Simulation summary

compound & space group & system & lab value & theory & remark & result \\
\hline
Al2 As1 In1 P2 & No. 8 & - & - & TASK & - & effective mass of electrons 0.33 m₀ \\
Ga3 In1 N6 Sc2 & No. 164 & on the lattice of Sc2InAl3N6 & - & DFT-r2SCAN & - & average nearest-neighbor distance 2.135 angstrom; mean distance d$_{avg}$ of the 6 nearest atoms from the Ga site 2.112 angstrom \\
Ag1 La1 Te1 & No. 129 & +0.75% uniaxial strain along [100] & - & DFT-PBEsol & - & mean density of states in a window of roughly ±0.2 eV centred on E$_{F}$ 0.264 states/eV per atom; energy relative to the unstrained structure 0.172 meV/atom; σ (uniaxial, tension positive) 0.258 GPa \\
Ruddlesden-Popper Ba$_{2}$ZrO$_{4}$ & No. 139 & at 9 GPa & Ba2ZrO4 (I4/mmm) at ambient pressure: volume 17.16 Å³/atom (diffraction) & PET-MAD-S 1.6 (machine-learned potential) & - & volume per atom 15.8 Å³/atom \\
Nb1 Pt3 & No. 123 & - & - & PBEsol+DMFT & - & largest persistent d-electron local moment in the paramagnet 0.093 μ_B; maximum equal-time d-shell moment 1.710 μ_B; quasi-particle mass in units of the bare band mass 1.031 \\
Ba1 H3 Sc3 Sn3 Sr2 & No. 155 & - & - & MS0 & doubtful: it includes the strain energy of another functional's geometry & ΔH$_{f}$ -0.57 eV/atom \\
Ge2 Nb3 Sn1 & No. 156 & - & - & r²SCAN+SOC & - & volume per atom 21.7 Å³/atom \\
Ga2 Sb1 & No. 194 & - & - & PET-OMAD-S (machine-learned potential) & - & lowest zone-centre optic mode frequency (negative when imaginary) 20.63 1/cm \\
ordered Sr$_{0.5}$Ca$_{0.5}$AgGa & No. 164 & - & - & DFT-HSE06 & - & mean density of states in a window of roughly ±0.2 eV centred on E$_{F}$ 0.499 states/eV per atom \\
Al1 Ga1 La1 Mn2 Si1 & No. 99 & - & - & DFT-PBEsol & - & volume per atom 17.2 Å³/atom \\
LiYTeSe & R3m & - & - & DFT (LDA) & - & volume per atom 23.9 Å³/atom \\
C1 Mg1 Sc1 Sn1 Ti1 & No. 47 & +2.25% uniaxial strain along [010] & - & DFT-HSE06 & - & volume per atom 17.0 Å³/atom \\